D022-TiGa3 by r2SCAN meta-GGA → degree of current spin polarization (negative when minority-spin dominated) 0.00 %, minimum plasma frequency over all directions 4.49 eV, maximum plasma frequency over all directions 4.98 eV, resistivity scaling figure of merit ρ_0 × λ 14.3 10⁻¹⁶ Ω m², (ρλ)_min (best transport axis) 13.9 10⁻¹⁶ Ω m², resistivity × electron MFP, worst axis 15.1 10⁻¹⁶ Ω m²
(30-32)-oriented Sc2WB6 surface (space group P6/mmm, no. 191) by r2SCAN meta-GGA → E_surf 2.83 J m-2
monoclinic TaS3 (space group P21/m) by vdW-DF3-opt2 → mean atomic volume 18.5 Å^3/atom; vs experiment: volume = 18.55 Å³/atom (293 K, diffraction)
BaBe2As2 (space group P-3m1) by r2SCAN meta-GGA → mean atomic volume 20.7 Å^3/atom